DFT results

We ran HSE on Th₂NBiO (I-4m2) and found that its theoretical smallest direct gap is 0.921 eV.

When the (010) surface plane of MgAg₂SiSSe₃ (Cm) (4.1 Å film) is calculated with r²SCAN, the theoretical smallest direct gap is 2.638 eV.

When the (100) surface plane of CsCuBr₃ (I4/mmm) (7.3 Å film) is calculated with HSE, the theoretical smallest direct gap is 1.054 eV.

When the (11-20) surface plane of MgCd₃S₂Se₂ (R3m) (6.3 Å film) is calculated with HSE, the theoretical smallest direct gap is 2.750 eV.

When the (11-20) surface plane of BaTiF₆ (R-3m) (7.4 Å film) is calculated with GGA-PBEsol, the theoretical smallest direct gap is 4.864 eV.

We ran HISS on the (010) surface plane of MgSiPAs (Cc) (8.3 Å film) and found that its theoretical smallest direct gap is 1.820 eV.

When the (010) surface plane of fergusonite LuNbO₄ (5.4 Å film) is calculated with HSE, the theoretical smallest direct gap is 5.644 eV.

We ran vdW-DF2 on RbSrSb (P4/nmm) and found that its theoretical smallest direct gap is 0.901 eV.

When the (010) surface plane of Rb₂AgTaS₄ (Fddd) (16.9 Å film) is calculated with HSEsol, the theoretical smallest direct gap is 2.885 eV.

When a two-dimensional (2D) nanosheet of SnPtS₂Se₂ (Cm) (4 layers) is calculated with r2SCAN+D3(BJ) (remark: doubtful: the gap is so narrow that the bands may be crossed or inverted), the theoretical smallest direct gap is 0.603 eV.

When a two-dimensional (2D) nanosheet of GaS₂ (P-1) (3 layers) is calculated with MGGAC, the theoretical smallest direct gap is 1.960 eV.

When In₂SnMoO₈ (Cmmm) is calculated with SCAN+rVV10, the theoretical smallest direct gap is 1.574 eV.

When the (100) surface plane of NaAgIn₂Te₄ (I-42m) (16.0 Å film) is calculated with HSE, the theoretical smallest direct gap is 1.026 eV.

We ran LAK on the (100) surface plane of Cs₂N₃Br (P4/mbm) (12.5 Å film) and found that its theoretical smallest direct gap is 4.343 eV.

When the (010) surface of PbClBr (Pnma) (9.1 Å film) is calculated with HISS, the theoretical smallest direct gap is 4.494 eV.

Experiment gives bulk LiInS2 (orthorhombic wurtzite-type (beta-NaFeO2 type), Pna21) a band gap of 3.57 eV (single crystal, 300 K, optical absorption edge). We ran HISS on the (100) surface plane of LiInS₂ (Pna2₁) (13.8 Å film) and found that its theoretical smallest direct gap is 3.260 eV.

When the (11-20) surface of Hg3Zn2Te5 (R3m) (4.5 Å film) is calculated with HSE, the theoretical smallest direct gap is 2.350 eV.

When the (010) surface plane of Ba₂SiO₄ (P2₁/m) (11.4 Å film) is calculated with HSE12s, the theoretical smallest direct gap is 4.997 eV.

We ran HSE on the (11-20) surface of InAl3PAs3 (P3m1) (10.1 Å film) and found that its theoretical smallest direct gap is 2.163 eV.

In the lab, bulk In3PAs2 (alloy, F-43m) shows a band gap of 0.7 eV (0 K, transmission edge and photoluminescence). We ran HSE on the (100) surface of In3PAs2 (Imm2) (4.3 Å film) and found that its theoretical smallest direct gap is 2.384 eV.

In experiments on CsH (Fm-3m), the band gap is 4.4 eV (at zero pressure). We ran HSE on the (10-10) surface of CsH (P63/mmc) (7.4 Å film) and found that its theoretical smallest direct gap is 2.392 eV.

When the (010) surface plane of Pb₂HgO₂Cl₂ (C2/m) (7.8 Å film) is calculated with HSE, the theoretical smallest direct gap is 3.741 eV.

When CdO (Fm-3m) is measured, the smallest direct gap is 2.28 eV (100 K, thermoreflectance). We ran r2SCAN+rVV10 on CdO (P63/mmc) (remark: doubtful: the gap is so narrow that the bands may be crossed or inverted) and found that its theoretical smallest direct gap is 0.366 eV.

When La₂SnI₂ (P-3m1) is calculated with HSE06+D3, the theoretical smallest direct gap is 0.707 eV.